* rhombohedral In<sub>3</sub>GaP<sub>3</sub>Sb (R3m): DFT (PBEsol) volume 26.1 Å³/atom
* tetragonal RuCu<sub>3</sub> (I4/mmm): hybrid DFT (HSE06) volume 12.3 Å³/atom
* SrLaSi4 (I-4m2): vdW-DF2 volume 24.5 Å³/atom
* orthorhombic TiAl<sub>2</sub> (Cmmm): DFT-LDA volume 15.1 Å³/atom; vs measured: volume 16.09 Å³/atom (diffraction)
* Ba2SeTe (P4/mmm): PET-OMat-S (machine-learned potential) volume 41.1 Å³/atom
* tetragonal Ca<sub>2</sub>OPo (P4/nmm): DFT (r2SCAN) volume 23.9 Å³/atom
* trigonal ScAgSe<sub>2</sub> (P3m1): DFT (r2SCAN) volume 23.9 Å³/atom
* tetragonal Au<sub>3</sub>AsTe<sub>4</sub> (I-42m), +1.5% biaxial strain in the (001) plane: DFT (PBEsol) volume 30.1 Å³/atom
* cubic CaAlAg<sub>4</sub> (F-43m): DFT-LDA volume 18.5 Å³/atom
* monoclinic AlIn<sub>2</sub>BNP<sub>3</sub> (Cm): hybrid DFT (HSE06) volume 17.8 Å³/atom
* Ta3Nb3CN2 (P3m1): r2SCAN+SOC volume 13.6 Å³/atom
* orthorhombic InS (Pnnm): PET-MAD-S 1.6 (machine-learned potential) volume 24.7 Å³/atom; vs measured: volume 23.29 Å³/atom (diffraction)
* trigonal ZrTa<sub>2</sub>Rh<sub>9</sub> (P-3m1): hybrid DFT (HSE06) volume 14.5 Å³/atom
* tetragonal SnSiO<sub>4</sub> (I-4), at 7.5 GPa: CHGNet 0.3.0+D3(BJ) (machine-learned potential) volume 12.0 Å³/atom
* trigonal Sn<sub>3</sub>Ge<sub>8</sub>Pb (P3m1), -1.5% biaxial strain in the (11-20) plane: GFN1-xTB (tight binding) volume 27.2 Å³/atom
* cubic CrFeCoSn (F-43m): HISS (remark: doubtful) volume 16.3 Å³/atom
* BeHg3TeS3 (R3m): mBEEF volume 25.0 Å³/atom
* rhombohedral Pb<sub>2</sub>Sn<sub>2</sub>SeTe<sub>3</sub> (R-3m): DFT (r2SCAN) volume 32.2 Å³/atom
* rhombohedral VFe<sub>4</sub>AlSi<sub>2</sub> (R-3m), -0.75% biaxial strain in the (10-10) plane: DFT (PBEsol) volume 10.5 Å³/atom
* Ti3InC (Cmmm): DFT (r2SCAN) volume 15.8 Å³/atom
* orpiment (As<sub>2</sub>S<sub>3</sub>) (P2<sub>1</sub>/c): BEEF-vdW (remark: doubtful: it relaxed to a cell whose proportions differ from the given one's by over 8%) volume 28.0 Å³/atom; vs measured: volume 23.38 Å³/atom (diffraction)
* LuWN3 (R3c): DFT (r2SCAN) volume 12.1 Å³/atom
* orthorhombic Sr<sub>2</sub>TaNO<sub>3</sub> (Cmcm), -1.2% biaxial strain in the (010) plane: DFT (PBEsol) volume 14.3 Å³/atom
* tetragonal Nb<sub>2</sub>VMn<sub>3</sub> (P4/mmm): hybrid DFT (HSE06) volume 13.3 Å³/atom
* tetragonal CaPdRhGe<sub>2</sub> (I-4m2): DFT (PBEsol) volume 17.8 Å³/atom
* orthorhombic YAlO<sub>3</sub> (Imma): DFT (r2SCAN) volume 10.1 Å³/atom; vs measured: YAlO3 (P63/mmc): volume 12.34 Å³/atom (diffraction)
* trigonal In<sub>3</sub>Ga<sub>3</sub>P<sub>4</sub>Sb<sub>2</sub> (P3m1): DFT (PBEsol) volume 25.5 Å³/atom
* orthorhombic Ta<sub>3</sub>TiCo<sub>2</sub> (Fmm2): DFT (PBEsol) volume 14.8 Å³/atom
* antifluorite Li<sub>2</sub>O, +4.5% uniaxial strain along [111]: DFT (PBEsol) volume 8.2 Å³/atom; vs measured: unstrained Li2O (Fm-3m): volume 8.19 Å³/atom (diffraction)
* tetragonal Nb<sub>2</sub>VRh (P4/mmm), +3% biaxial strain in the (001) plane: revTPSS volume 16.1 Å³/atom
* trigonal TiNb<sub>5</sub>Al<sub>2</sub>C<sub>4</sub> (P3m1): DFT (PBEsol) volume 13.1 Å³/atom
* HP1-SiS2 (P21/c): rVV10 volume 23.1 Å³/atom; vs measured: SiS2 (I-42d): volume 21.34 Å³/atom (diffraction)